Calculated properties

compound	symmetry	experiment	method	enthalpy of formation [eV atom⁻¹]
HB$_{4}$O$_{5}$F$_{3}$	No. 7	-	DFT (r2SCAN)	-2.52
plumbous sulfate	No. 63	PbSO4 (anglesite, Pnma): formation enthalpy = -919.94 kJ/mol (298 K)	DFT (r2SCAN)	-1.58
YFeRuB$_{2}$	No. 43	-	DFT (r2SCAN)	-0.43
ScRu$_{6}$P$_{4}$	No. 187	-	DFT (r2SCAN)	-0.79
CsH3P2O6	P-1	-	DFT (r2SCAN)	-1.81
La$_{2}$GeCl$_{2}$	No. 166	-	r2SCAN+D4	-2.00
SrCuN	No. 131	-	r2SCAN+rVV10	-0.56
Cu$_{3}$S$_{2}$	No. 194	-	DFT (r2SCAN)	-0.23
Hf$_{3}$TcCl$_{2}$	No. 99	-	rev-vdW-DF2	-0.85
Li$_{7}$PbSi$_{2}$	No. 65	-	DFT (r2SCAN)	-0.28
CaBi	P4/mmm	-	DFT (r2SCAN)	-0.85
ThCoP	No. 62	-	DFT (r2SCAN)	-0.95
BiSbCl$_{4}$	No. 1	-	r2SCAN+rVV10	-0.94
SiOSe	P21/c	-	r2SCAN+rVV10	-1.68
BIO$_{2}$F$_{2}$	No. 9	-	r2SCAN+D4	-1.76
K$_{2}$Ba$_{2}$O$_{3}$	No. 199	-	DFT (r2SCAN)	-2.03
Zr$_{2}$SiSb$_{3}$	No. 11	-	DFT-PBEsol	-0.63
Rb$_{2}$GeO$_{3}$	No. 36	-	DFT (r2SCAN)	-1.87
KLiTe	No. 194	-	r2SCAN+rVV10	-1.22
CsLiHfSe3	Cmcm	-	DFT (r2SCAN)	-1.57
CaMg$_{3}$In$_{4}$	No. 123	-	DFT-PBEsol	-0.23
KCuAl$_{2}$SeS$_{3}$	No. 40	-	r2SCAN+rVV10	-1.11
InSnSeCl	Pmn21	-	rev-vdW-DF2	-0.72
barium zirconium oxide	No. 140	BaZrO3 (Pm-3m): formation enthalpy = -1780 kJ/mol (298 K, Barin's thermochemical tables)	DFT (r2SCAN)	-3.60